## kyanite (Al2SiO5), Ir replacing Si (site 2 of 2), 1 of 4 replaced
DFT (PBEsol) results
remark: doubtful
theoretical largest energy gap near the Fermi level: 1.734 eV
lab value: undoped Al2SiO5 (kyanite, P-1): band gap = 9.4 eV (300 K, normal-incidence specular reflectance)

## rhombohedral Cd2AlBiO6 (R3, rhombohedral), In replacing Cd (site 2 of 2), 1 of 8 replaced
DFT (PBEsol) results
theoretical largest energy gap near the Fermi level: 1.714 eV
theoretical HOMO-LUMO gap: 0.000 eV

## wurtzite CdS (P63mc), I substituting for S, 1 in 24
hybrid DFT (HSE06) results
theoretical largest energy gap near the Fermi level: 2.081 eV
theoretical HOMO-LUMO gap: 0.000 eV
lab value: undoped CdS (P63mc): band gap = 2.4 eV (bulk)

## cubic Sc5CuS8 (F-43m, cubic), neutral Sc vacancy (6-fold site), 28-site supercell
BEEF-vdW results
remark: doubtful: the moment doesn't fit the electron count, so bands are partly filled on this k-mesh
theoretical largest energy gap near the Fermi level: 1.344 eV
theoretical HOMO-LUMO gap: 0.000 eV

## rhombohedral ZnSb2Te (R3m, rhombohedral)
r²SCAN50 results
remark: doubtful
theoretical largest energy gap near the Fermi level: 1.774 eV
theoretical HOMO-LUMO gap: 1.774 eV

## tetragonal SrBeAsH (P4/nmm, tetragonal)
HSE03 results
theoretical largest energy gap near the Fermi level: 1.538 eV
theoretical HOMO-LUMO gap: 1.538 eV

## tetragonal Zn5SSe4 (I-4, tetragonal)
DD-PBE0 results
theoretical largest energy gap near the Fermi level: 2.564 eV
theoretical HOMO-LUMO gap: 2.564 eV
lab value: ZnS0.2Se0.8 (P63mc): band gap = 2.84 eV (nanostructure, UV-vis absorption edge)

## wurtzite MgSe, Ir replacing Mg, dopant: Ir, 4.17%
hybrid DFT (HSE06) results
theoretical largest energy gap near the Fermi level: 2.201 eV
theoretical HOMO-LUMO gap: 2.201 eV
total spin moment ms of the cell: 3 μ_B
maximum site-projected spin moment: 1.803 μ_B
lab value: undoped MgSe (zinc blende, F-43m): band gap = 4.05 eV (300 K)

## Ca2HgI4 (R-3m), neutral Hg vacancy, 28-atom cell
GW (G0W0@r²SCAN) results
theoretical largest energy gap near the Fermi level: 5.502 eV
theoretical HOMO-LUMO gap: 5.502 eV

## monoclinic SnSi7C8 (C2, monoclinic), neutral C self-interstitial, 48-site supercell
r²SCAN+D3(BJ) results
theoretical largest energy gap near the Fermi level: 0.666 eV
theoretical HOMO-LUMO gap: 0.418 eV

## NbVO5 (Pnma)
HISS results
theoretical largest energy gap near the Fermi level: 3.913 eV
theoretical HOMO-LUMO gap: 3.913 eV

## rhombohedral In2Ga3Al3N8 (R3m, rhombohedral), Cd replacing Al (site 1 of 3), dopant: Cd, 16.7%
r²SCAN-L results
remark: doubtful: the moment doesn't fit the electron count, so bands are partly filled on this k-mesh
theoretical largest energy gap near the Fermi level: 0.927 eV
theoretical HOMO-LUMO gap: 0.000 eV

## chalcopyrite MgGeP2, Pb replacing Ge, dopant: Pb, 25%
SOGGA results
theoretical largest energy gap near the Fermi level: 0.991 eV
theoretical HOMO-LUMO gap: 0.991 eV
lab value: undoped MgGeP2 (sphalerite, F-43m): band gap = 2.0 eV

## monoclinic ZnAs2, Pb replacing Zn (site 2 of 2), 1 of 8 replaced
mBJ results
theoretical largest energy gap near the Fermi level: 0.378 eV
theoretical HOMO-LUMO gap: 0.378 eV
lab value: undoped ZnAs2 (P21/c): band gap = 0.92 eV

## SrNb2O6 (C2/m), S substituting for O (site 1 of 3), 1 in 18
hybrid DFT (HSE06) results
theoretical largest energy gap near the Fermi level: 3.913 eV
theoretical HOMO-LUMO gap: 3.913 eV
lab value: undoped SrNb2O6 (P21/c): band gap = 4.18 eV (powder, UV-vis diffuse reflectance absorption edge)

## monoclinic ScIn2GaO6 (Cm, monoclinic), neutral interstitial H, 30-site supercell
hybrid DFT (HSE06) results
theoretical largest energy gap near the Fermi level: 3.306 eV
theoretical HOMO-LUMO gap: 0.000 eV

## ZnCo2O4 (I41/amd)
DFT (r2SCAN) results
theoretical largest energy gap near the Fermi level: 1.618 eV
theoretical HOMO-LUMO gap: 1.618 eV
lab value: ZnCo2O4 (Fd-3m): band gap = 1.3 eV (film, x-ray photoemission and absorption with optical spectroscopy)

## β-PbO (Pbcm), Na substituting for Pb, 1 in 16
DD-RSH-CAM results
remark: doubtful: the run may have ended in a false, metastable or unconverged electronic or spin state
theoretical largest energy gap near the Fermi level: 2.330 eV
theoretical HOMO-LUMO gap: 0.000 eV
lab value: undoped PbO (Pbcm): band gap = 2.7 eV (at an unstated temperature)

## rhombohedral Y3NO3 (R-3m, rhombohedral), As replacing N, 1 of 4 replaced
DFT (r2SCAN) results
theoretical largest energy gap near the Fermi level: 1.895 eV
theoretical HOMO-LUMO gap: 1.895 eV

## cubic GaP, Se replacing Ga, dopant: Se, 3.7%
DFT (PBEsol) results
theoretical largest energy gap near the Fermi level: 0.501 eV
theoretical HOMO-LUMO gap: 0.000 eV
lab value: undoped GaP (zinc blende, F-43m): band gap = 2.26 eV (indirect)

## rhombohedral CoMnO3 (R-3, rhombohedral), vanadium replacing Mn, 1 of 8 replaced
hybrid DFT (HSE06) results
remark: doubtful
theoretical largest energy gap near the Fermi level: 2.134 eV

## orthorhombic Na3NbS2Se2 (Fmm2, orthorhombic), Bi replacing Se, 1 of 8 replaced
hybrid DFT (HSE06) results
remark: doubtful
theoretical largest energy gap near the Fermi level: 0.758 eV

## rhombohedral KLa2TaO6 (R3, rhombohedral)
DFT (PBEsol) results
theoretical largest energy gap near the Fermi level: 3.718 eV
theoretical HOMO-LUMO gap: 3.718 eV

## orthorhombic ScAg2ZnF7 (Imm2, orthorhombic), In replacing Zn, 1 of 4 replaced
hybrid DFT (HSE06) results
remark: doubtful: a missing or small moment may come from starting with too little spin, or none
theoretical largest energy gap near the Fermi level: 2.268 eV
theoretical HOMO-LUMO gap: 0.000 eV

## trigonal In2AlAsSb2 (P3m1, trigonal)
PBE0 results
theoretical largest energy gap near the Fermi level: 0.989 eV
theoretical HOMO-LUMO gap: 0.989 eV

## Y3Sc2InN6 (P-3m1), neutral N vacancy (next to 3 Sc and 3 Y), 48-atom cell
hybrid DFT (HSE06) results
theoretical largest energy gap near the Fermi level: 0.656 eV
theoretical HOMO-LUMO gap: 0.000 eV

## hafnon (HfSiO4), Cu replacing Hf, 1 of 8 replaced
DD-r²SCANH results
remark: doubtful: the run may have ended in a false, metastable or unconverged electronic or spin state
theoretical largest energy gap near the Fermi level: 4.511 eV
theoretical HOMO-LUMO gap: 1.707 eV
total spin moment ms of the cell: 1 μ_B
maximum site-projected spin moment: 1.194 μ_B
lab value: undoped HfSiO4 (amorphous): band gap = 6.0 eV

## orthorhombic SiO2 (Ama2, orthorhombic)
DFT (r2SCAN) results
theoretical largest energy gap near the Fermi level: 6.406 eV
theoretical HOMO-LUMO gap: 6.406 eV
lab value: SiO2 (phase not stated): band gap = 9.0 eV (indirect)

## orthorhombic Mg2PbSnSe4 (Pmm2, orthorhombic), neutral Pb antisite on the Sn site, 32-site supercell
DFT (PBEsol) results
theoretical largest energy gap near the Fermi level: 0.724 eV
theoretical HOMO-LUMO gap: 0.724 eV

## rhombohedral CaCr2HfO6 (R3, rhombohedral), neutral Cr vacancy (site 2 of 2), 40-site supercell
r²SCAN+rVV10 results
theoretical largest energy gap near the Fermi level: 0.997 eV
theoretical HOMO-LUMO gap: 0.865 eV

## tetragonal Al8NP7 (P-4m2, tetragonal), neutral P antisite on the N site, 64-site supercell
DD-RSH-CAM results
theoretical largest energy gap near the Fermi level: 1.937 eV
theoretical HOMO-LUMO gap: 1.937 eV

## rhombohedral Sr3Sc4O9 (R3, rhombohedral), Hg replacing Sc (site 2 of 4), 1 of 8 replaced
r²SCAN+D3(BJ) results
theoretical largest energy gap near the Fermi level: 2.908 eV
theoretical HOMO-LUMO gap: 0.000 eV